{"compound": "AuAgSn4", "space_group": "R-3m, no. 166", "method": "PBEsol", "calculated band-gap energy [eV]": 0.00}
{"compound": "Hf6NO", "space_group": "P-3", "method": "OFR2", "remark": "doubtful: it includes the strain energy of another functional's geometry", "relative energy vs. R-3 ordering [meV per atom]": 3.906}
{"compound": "CoCu3Al6", "space_group": "P3m1", "method": "LAK", "average DOS within approximately ±0.2 eV of the Fermi level [states/eV per atom]": 0.174}
{"compound": "Zr2Ni12Si7", "space_group": "P-3, no. 147", "system": "-1.2% biaxial strain in the (11-20) plane", "method": "PBEsol", "volume [Å³ per atom]": 12.0}
{"compound": "Rb2ZnHgF6", "space_group": "Fm-3m, no. 225", "method": "r2SCAN", "enthalpy of formation [eV/atom]": -2.51}
{"compound": "K2CaCl4", "space_group": "I4/mmm, no. 139", "method": "LDA", "volume [Å³ per atom]": 29.3}
{"compound": "Mg2ZrTiPt4Bi4", "space_group": "I-4", "system": "on the lattice of Mg2ZrTiNi4Bi4", "method": "WC", "calculated band-gap energy [eV]": 0.00}
{"compound": "Au2CdSiS4", "space_group": "I-42m, no. 121", "method": "PBEsol", "hole effective mass (harmonic mean over directions) [m₀]": 0.177}
{"compound": "TlPb2F5", "space_group": "I4/mmm, no. 139", "method": "r2SCAN+rVV10", "electron effective mass [m₀]": 0.49}
{"compound": "BaCdGeS4", "space_group": "P21/m, no. 11", "method": "r2SCAN", "volumetric mass density [g/cm^3]": 4.218, "⟨d_NN⟩ [angstrom]": 2.393, "length of lattice vector a [angstrom]": 6.311, "length of lattice vector b [angstrom]": 6.951, "c-axis lattice parameter [angstrom]": 8.379, "∠(a, c) of the conventional cell [°]": 105.1, "expt.": "BaCdGeS4 (orthorhombic, Fdd2): density = 4.08 g/cm³ (calculated from lattice parameters)"}
{"compound": "Mg2PbSe2Te", "space_group": "Cmc21, no. 36", "system": "on the lattice of Mg2CdSe2Te", "method": "r2SCAN", "electron effective mass [m₀]": 0.59}
{"compound": "Sr4Rh3P", "space_group": "Pmm2, no. 25", "method": "r2SCAN+rVV10", "volume [Å³ per atom]": 26.5}
{"compound": "B2 VRu", "space_group": "Pm-3m", "system": "at 16 GPa", "method": "HISS", "calculated band-gap energy [eV]": 0.00, "expt.": "VRu (CsCl type, Pm-3m) at ambient pressure: band gap = 0 eV (a metal, no gap)"}
{"compound": "Gd3SbO3", "space_group": "C2/m", "system": "at 5 GPa", "method": "PBEsol", "remark": "not the ground state", "length of lattice vector a [angstrom]": 12.93, "length of lattice vector b [angstrom]": 3.842, "c-axis lattice parameter [angstrom]": 11.53, "volumetric mass density [g/cm^3]": 8.493, "⟨d_NN⟩ [angstrom]": 2.336, "smallest first-neighbour distance of gadolinium [angstrom]": 2.184, "expt.": "Gd3SbO3 (C2/m): a = 13.272, b = 3.897, c = 11.878 Å (293 K, X-ray diffraction, on the paper's own axes)"}
{"compound": "Hf2TaFe4Ge4", "space_group": "Immm, no. 71", "method": "MACE-MPA-0 (machine-learned potential)", "G_H [GPa]": 71.77, "E_Hill [GPa]": 190.1, "Poisson's ratio ν_H in the Hill approximation": 0.324, "longitudinal wave velocity of the polycrystalline aggregate [km s⁻¹]": 5.049, "S-wave velocity of the polycrystalline material [km s⁻¹]": 2.576, "Debye temperature from elastic constants [K]": 351.0}
{"compound": "Ag4In3Sn3", "space_group": "P2/c", "method": "r2SCAN", "calculated band-gap energy [eV]": 0.00}